DFT results

## ordered Hf0.75Zr0.25S1.25Se0.75 (P3m1)
HSE06+D3(BJ) results
calculated minimum direct band gap: 1.751 eV

## ScCuS2 (R-3m)
DFT-HSE06 results
calculated minimum direct band gap: 3.225 eV
GH: 13.97 GPa
E_Hill: 39.23 GPa
elastic stiffness coefficient c11: 89.79 GPa
elastic stiffness coefficient c12: 33.14 GPa
elastic stiffness coefficient c13: 52.16 GPa
lab value: ScCuS2 (P3m1): smallest direct gap 2.3 eV (optical absorption)

## CdTaNi2 (P4/mmm)
DFT-r2SCAN results
theoretical density: 11.47 g/cc
mean distance to the closest neighbouring atom: 2.622 Å
unit-cell edge length a: 3.104 Å
length of lattice vector c: 6.172 Å
average of the 14 shortest interatomic distances from the Cd site: 2.944 Å

## TlGa2 (I4/mmm)
DFT (LDA) results
average volume per atom: 21.2 A^3/atom

## Ti2NbGa2 (P4/mbm)
DFT-r2SCAN results
average volume per atom: 16.3 A^3/atom

## AgGaSe2O8 (C2/m), +1.2% uniaxial strain along [001]
DFT-PBEsol results
electron effective mass m*: 0.41 m0

## C2Cl3N (Cmc21), under 3 GPa
HSE06+D3 results
average volume per atom: 18.0 A^3/atom

## β1-Cu3Al (Fm-3m), uniaxially strained by +1% along [111], zero transverse strain
DFT-HSE06 results
calculated band gap: 0.00 eV